First-principles data

Nb2PdSe5Te (Cm) by r2SCAN+rVV10 -> volume 23.1 A^3/atom
barium molybdate (BaMoO4) (P2_1/m) by DFT (r2SCAN) -> volume 17.3 A^3/atom; vs expt.: BaMoO4 (I41/a): volume 16.67 Å³/atom (298 K, diffraction)
Bi5La3Ti (P6_3/mcm) by PET-OMat-S (machine-learned potential) -> volume 30.2 A^3/atom; vs expt.: volume 29.26 Å³/atom (293 K, diffraction)
Co3Pt2Rh (P-3m1) by DFT (r2SCAN) -> volume 13.2 A^3/atom
ordered BeZnTe1.5S0.5 (Cm) by DFT-PBEsol -> volume 22.8 A^3/atom
ordered In0.2Al0.8As0.2Sb0.8 (Imm2) by PET-OMat-S (machine-learned potential) -> volume 30.0 A^3/atom
Ag6Au5Zn (Immm) by DFT-PBEsol -> volume 16.6 A^3/atom
ordered Ga0.5Al0.5P0.25Sb0.5As0.25 (Pmm2) by WC -> volume 25.1 A^3/atom